ilmenite magnesium titanium trioxide; LDA; theoretical bandgap: 3.46 eV; vs experiment: band gap 3.7 eV (geikielite)
AsPRu (#31), [001] axis strained by -2.25%, remaining dimensions unchanged; PBE; mean nearest-neighbor separation: 2.330 Å; shortest Ru nearest-neighbour distance: 2.311 Å; distance from ruthenium to the furthest atom in its first coordination sphere: 2.504 Å
CuAu-type NiPt; EAM (force field) (remark: without LO-TO splitting); maximum zone-center phonon frequency (no LO-TO splitting): 245 cm-1
CrO₆Si₂Tl (#21); PBE+U; average volume per atom: 16.0 A^3/atom
Ge₅Na (#113), [110] axis strained by +2%, remaining dimensions unchanged; r2SCAN; mean nearest-neighbor separation: 2.554 Å; shortest Na nearest-neighbour distance: 2.763 Å; distance from sodium to the furthest atom in its first coordination sphere: 3.286 Å
BaO₉Sn₃Sr₂ (#65); MACE-MPA-0 (machine-learned potential); lowest optical-branch frequency at the BZ center (negative for an imaginary mode): -83.10 cm-1
ordered Cd₀.₅Hg₀.₅Se (#115); PBE+D3(BJ); average volume per atom: 29.3 A^3/atom
CdFeC2O6 (R-3); HSE06; net magnetization: 0.40 μB per atom
ordered Rb₀.₅Li₀.₅Cl₀.₅Br₀.₅ (#160); PBEsol; unit-cell parameter a: 4.144 Å; c lattice constant: 21.60 Å; theoretical density: 3.221 g/cm3; mean nearest-neighbor separation: 2.870 Å
ordered Ge₀.₂₅Sn₀.₇₅ (#12), 2 GPa; PBEsol; average volume per atom: 30.5 A^3/atom
half-Heusler titanium nickel stannide (#216), (001) plane strained biaxially by +2.25%; PBE; total energy per atom referenced to zero strain: 12.26 meV atom⁻¹; direction-averaged in-plane stress σip (positive for tension): 5.001 GPa
Fe₂MnNi₅Pt₄ (#47), uniaxial [100] strain of +1%; PBEsol; unit-cell parameter a: 3.677 Å; b: 3.691 Å; c lattice constant: 11.03 Å; theoretical density: 13.77 g/cm3; mean nearest-neighbor separation: 2.558 Å; shortest Mn nearest-neighbour distance: 2.588 Å
HfTaV₄ (#166); PBE; unit-cell parameter a: 5.085 Å; c lattice constant: 25.42 Å; theoretical density: 9.859 g/cm3; mean nearest-neighbor separation: 2.670 Å; shortest V nearest-neighbour distance: 2.511 Å; distance from vanadium to the furthest atom in its first coordination sphere: 3.146 Å
ordered Cd₀.₅Zn₀.₅Sn₂O₅ (#38); LDA; ΔHf: -1.66 eV atom⁻¹
germanium(II) telluride (GeTe) (#186); GW (G0W0 from LDA); theoretical minimum direct band gap: 1.218 eV
hexagonal InNi₂ (#194); PBE; ΔHf: -0.03 eV atom⁻¹
Ti3VO8 (Cmmm), -1.2% biaxial strain in the (001) plane; TPSS; net magnetization: 0.08 μB per atom
CdSSeSn, nanosheet, biaxial in-plane strain ε = +0.8%; LDA (remark: doubtful); valence band maximum below the vacuum level: 4.76 eV
NiO₃Zn₂ (#8); rigid-ion Morse (force field) (remark: not the ground state); bulk modulus K: 149 GPa
Y₂Zn₁₇ (#166); PBE; ΔHf: -0.24 eV atom⁻¹; vs experiment: formation enthalpy -533 kJ/mol, or -0.291 eV/atom (298 K, Zn vapour pressure)
2H-gallium monosulfide, initial symmetry P63/mmc; HSE06@PBE; theoretical minimum direct band gap: 2.556 eV; vs experiment: smallest direct gap 2.92 eV (modulated reflectance at room temperature)
nickel monoboride (NiB) (#221); PBE; single-crystal elastic constant C44: 79.61 GPa; Poisson's ratio (Voigt–Reuss–Hill average): 0.393; polycrystalline longitudinal sound velocity: 7.074 km/s; transverse wave speed cT in a polycrystalline solid: 2.972 km/s; Debye characteristic temperature from elastic data: 501.0 K
NbReS₂Te₂ (#31); r²SCAN+D3(BJ); electronic density of states near the Fermi level (within about 0.4 eV): 0.316 states/eV per atom
monoclinic zirconium(IV) oxide (#14); PBE (remark: without LO-TO splitting); maximum zone-center phonon frequency (no LO-TO splitting): 722 cm-1; vs experiment: highest zone-centre phonon 753 cm⁻¹ (monoclinic, powder, Raman spectroscopy)
C₂HfN₃Zr₄ (#8), (001) plane strained biaxially by -0.8%; PBE; average volume per atom: 12.3 A^3/atom
C₂Nb₃ (#194); PBEsol; electronic density of states near the Fermi level (within about 0.2 eV): 0.669 states/eV per atom
AlAs₃In₂ (#8), Cm configuration; MACE-MPA-0 (machine-learned potential); bulk modulus K: 59 GPa
I-aurous bromide (#141), (001) in-plane biaxial strain of +3%, no out-of-plane cell relaxation; PBE+D3(BJ) (remark: doubtful); mean nearest-neighbor separation: 2.455 Å; shortest Au nearest-neighbour distance: 2.455 Å; distance from gold to the furthest atom in its first coordination sphere: 2.455 Å
Ba2AlNbO6 (P4/mmm); PBE; average volume per atom: 13.2 A^3/atom
beta-triniobium octabromide, (0001) plane strained biaxially by +1%; PBE+D3(BJ); total energy per atom referenced to zero strain: 1.710 meV atom⁻¹; direction-averaged in-plane stress σip (positive for tension): 1.173 GPa
K₂MnS₂ (#72); PBEsol; orientationally averaged effective hole mass (harmonic average): 0.926 m_e; largest on-site spin moment: 4.058 μB; vs experiment: ordered moment 2.279 μB (orthorhombic K2MnS2 type, single crystal, for Mn, 4 K, single-crystal neutron diffraction)
hexagonal diamond elemental silicon (#194); PBE0; theoretical bandgap: 1.75 eV; vs experiment: optical gap 1.2 eV (4H, single crystal)